DFT results

Q: What does HSEsol+SOC give for KLiCd₃O₄ in Cm, #8?
A: The calculated widest gap near the Fermi level is 2.019 eV and the calculated gap between filled and empty levels is 2.019 eV.

Q: What does HISS give for bismuth replacing sulfur (Bi(S)) (site 2 of 3) in SnGeS₃ in P2₁/c, #14 (1-in-24 replacement) (remark: doubtful)?
A: The calculated widest gap near the Fermi level is 1.171 eV.
In experiments on undoped SnGeS3 (P21/c), the band gap is 2.23 eV.

Q: What does DSH give for a neutral Mo vacancy in MgMoO4 in Cmcm (36-atom cell)?
A: The calculated widest gap near the Fermi level is 6.477 eV, the calculated gap between filled and empty levels is 6.477 eV, the net spin moment of the cell is 2 μB and the largest spin moment on one atom is 0.872 μB.
Experimentally, MgMoO4 (C2/m) has an optical gap of 4.97 eV (the energy at which the edge's Urbach tails converge, from 100 to 500 K, by optical absorption, on a single crystal).

Q: What does hybrid DFT (HSE06) give for Cl substituting for I in SrAcO2I in I4mm (11.1% Cl)?
A: The calculated widest gap near the Fermi level is 4.396 eV and the calculated gap between filled and empty levels is 4.396 eV.

Q: What does DD-PBE0 give for fergusonite YNbO4 in C2/c?
A: The calculated widest gap near the Fermi level is 5.770 eV and the calculated gap between filled and empty levels is 5.770 eV.
In experiments on it, the optical gap is 4.3 eV (luminescence excitation spectrum).

Q: What does DFT (PBEsol) give for Mg substituting for Ag in Ag2CO3 in P21/m (1 in 12)?
A: The calculated widest gap near the Fermi level is 0.476 eV and the calculated gap between filled and empty levels is 0.000 eV.
Experimentally, undoped Ag2CO3 (monoclinic, P21/m) has a band gap of 2.36 eV (powder, UV-vis diffuse reflectance).

Task: estimate the M05 result for gold replacing germanium (Au(Ge)) in post-perovskite MgGeO₃ in Cmcm, #63 (1-in-6 replacement).
Answer: calculated widest gap near the Fermi level 2.458 eV, calculated gap between filled and empty levels 2.458 eV, net spin moment of the cell 1 μB and largest spin moment on one atom 0.455 μB
In experiments on undoped MgGeO3 (Pbca), the optical gap is 5.68 eV (polycrystal, 295 K, diffuse reflectance).

Q: What does HSE06+D3(BJ) give for In substituting for Hg in HgAt2 in P42/nmc (1 in 8)?
A: The calculated widest gap near the Fermi level is 0.931 eV and the calculated gap between filled and empty levels is 0.000 eV.